Calculated properties

compound & symmetry & system & theory & remark & result & experiment \\
\hline
orthorhombic AsNbO$_4$ & Cmmm & - & PBE & doubtful: the gap is so narrow that the bands may be inverted & m$_h$* (harmonic average over directions) 1.316 mₑ & - \\
monoclinic Zr$_4$Nb$_2$CN$_5$ & Pm & (100)-plane biaxial strain: -1% & PBE & - & electronic density of states near the Fermi level (within about 0.4 eV) 0.331 states/eV per atom & - \\
rhombohedral BiNiO$_3$ (bismuth nickelate) & R3c & FM state & LDA & - & cell volume per atom 10.7 Å³ per atom & - \\
monoclinic Na$_2$MnVO$_4$ & C2/m & - & PBE+U & - & lattice constant a 21.60 Å; b-axis lattice constant 3.121 Å; unit-cell parameter c 5.406 Å; conventional unit-cell parameter β 94.60 degrees & - \\
monoclinic SnSiO$_4$ & P2$_1$ & - & PBEsol & - & theoretical band gap 2.42 eV & - \\
monoclinic SnPbGe$_2$P$_2$As$_2$ & Cm & - & PBE & doubtful: it includes the strain energy of another functional's geometry & E$_{form}$ 0.08 eV/atom & - \\
3R-La$_2$Ni$_7$ & - & - & PBE & - & electronic density of states near the Fermi level (within about 0.4 eV) 0.939 states/eV per atom & - \\
monoclinic PtReSe$_2$Te$_2$ & Pm & - & AM05 & doubtful: it includes the strain energy of another functional's geometry & E$_{form}$ 0.01 eV/atom & - \\
orthorhombic TiVGe$_2$Si$_2$ & F222 & -0.8% uniaxial strain parallel to [100] & PBE & - & electronic density of states near the Fermi level (within about 0.2 eV) 0.364 states/eV per atom; E$_{strain}$ 0.790 meV/atom; longitudinal stress in uniaxial tension (+) or compression (−) -2.213 GPa & - \\
rhombohedral SiC (silicon carbide) & R$\bar{3}$m & +0.8% uniaxial strain parallel to [11$\bar{2}$0] & PBE & - & mean transverse strain ε$_{trans}$ -0.097 % & - \\
monoclinic CrPtS$_4$ & P2/m & (100)-plane biaxial strain: +2% & rVV10 & - & longest Cr bond length in the first coordination shell 2.421 Å; strain perpendicular to the (100) plane -2.031 % & - \\
marcasite-type OsP2 & Pnnm & +1% uniaxial strain along [100] & PBEsol & - & longest Os bond length in the first coordination shell 2.382 Å; mean transverse strain ε$_{trans}$ -0.276 % & - \\
hexagonal CsBa$_2$PI$_2$ & P$\bar{6}$m2 & - & RPBE & - & electron effective mass 0.42 mₑ & - \\
MoSeTe & - & sheet & PBE & - & mean nearest-neighbour (NN) spacing 2.623 Å; vertical distance between the top and bottom atoms 3.606 Å; lattice constant a 3.382 Å; mean Mo-site bond distance (CN = 6) 2.660 Å & - \\
rock-salt potassium iodide & - & - & PET-OMAD-S (machine-learned potential) & - & cell volume per atom 43.0 Å³ per atom & volume 43.78 Å³/atom (diffraction) \\
orthorhombic MgHg$_2$Zn$_2$S$_5$ & Imm2 & - & PBEsol & - & electron effective mass 0.13 mₑ & - \\
monoclinic ZnV$_2$O$_6$ (zinc metavanadate) & C2 & (001)-plane biaxial strain: +1.5% & PBE & doubtful: the k-points may have missed a band edge, or a crossing of bands & electron effective mass 3.95 mₑ & - \\
hexagonal NbMo$_2$CN$_2$ & P$\bar{6}$m2 & - & PBEsol & - & cell volume per atom 10.2 Å³ per atom & - \\
monoclinic ZrPtS$_4$ & P2/m & -1% uniaxial strain parallel to [010] & PET-OMAD-S+D3(BJ) (machine-learned potential) & - & cell volume per atom 18.3 Å³ per atom & - \\
rhombohedral Hf$_4$ZrCN$_4$ & R3m & -1.2% uniaxial strain parallel to [1$\bar{1}$00] & PBEsol & - & theoretical band gap 0.00 eV & - \\
cubic lead hafnate & - & - & r2SCAN & doubtful: it includes the strain energy of another functional's geometry & E$_{form}$ -2.85 eV/atom & - \\
α-nickel(II) sulfide & P6$_3$/mmc & +1.2% shear deformation between [11$\bar{2}$0] and [1$\bar{1}$00] & CHGNet 0.3.0 (machine-learned potential) & - & lowest optical phonon frequency at Γ (imaginary shown as negative) -129.1 cm⁻¹ & - \\
monoclinic VNbAs$_2$Cl$_2$ & P2/m & - & PET-OMat-S (machine-learned potential) & - & Voigt–Reuss–Hill shear modulus 20.51 GPa; E$_{Hill}$ 52.99 GPa; ν (Hill average) 0.292; isotropic aggregate V$_P$ 3.819 km/s; v$_t$ (polycrystal) 2.070 km/s; Debye temperature from elastic constants 248.9 K & - \\
Zn2Ge & Fd-3m & - & PBE & - & electronic density of states near the Fermi level (within about 0.2 eV) 0.346 states/eV per atom & - \\
rock-salt ScN & Fm-3m & -2% biaxial strain in the (001) plane & PET-OMat-S (machine-learned potential) & - & E$_{strain}$ 13.16 meV/atom; mean in-plane stress (negative in compression) -9.582 GPa & - \\
K2BaMgP2O8 & P-3m1 & - & PBEsol & - & theoretical minimum direct band gap 5.548 eV & - \\
h-boron nitride & - & -1.6% uniaxial strain parallel to [11$\bar{2}$0] & rev-vdW-DF2 & doubtful: the cell may not be fully relaxed & lowest optical phonon frequency at Γ (imaginary shown as negative) 31.40 cm⁻¹ & - \\
monoclinic aluminum niobate & C2/m & (001)-plane biaxial strain: -3% & PBE & - & longest Al bond length in the first coordination shell 2.055 Å; strain perpendicular to the (001) plane 2.220 % & - \\
monoclinic HgZn$_7$S$_6$Se$_2$ & Cm & - & PBE & - & theoretical band gap 1.18 eV & - \\
monoclinic Na$_3$HF$_2$ & C2/m & +0.8% uniaxial strain parallel to [100] & PBE & - & electron effective mass 1.02 mₑ & - \\
orthorhombic Mg$_3$SnSe$_2$Te$_2$ & Pmmm & +2.25% uniaxial strain parallel to [001] & PBEsol & - & cell volume per atom 25.0 Å³ per atom & - \\
rhombohedral La$_4$Ti$_3$O$_{12}$ & R$\bar{3}$ & (0001)-plane biaxial strain: -1.5% & CHGNet 0.3.0+D3(BJ) (machine-learned potential) & - & E$_{strain}$ 4.809 meV/atom; mean in-plane stress (negative in compression) -4.229 GPa & - \\